compound & space group & system & measured & theory & result \\
\hline
monoclinic GeSi$_7$W$_4$ & #6 & +1.6% (001) biaxial strain, out-of-plane dimension fixed & - & MACE-MPA-0 (machine-learned potential) & elastic strain energy 15.01 meV atom⁻¹; half-trace of the in-plane stress tensor (compression negative) 10.44 GPa \\
hexagonal Ga$_2$H$_3$O$_9$P$_3$ & #176 & - & volume 11.55 Å³/atom (diffraction) & r2SCAN+rVV10 & mean atomic volume 11.3 Å³/atom \\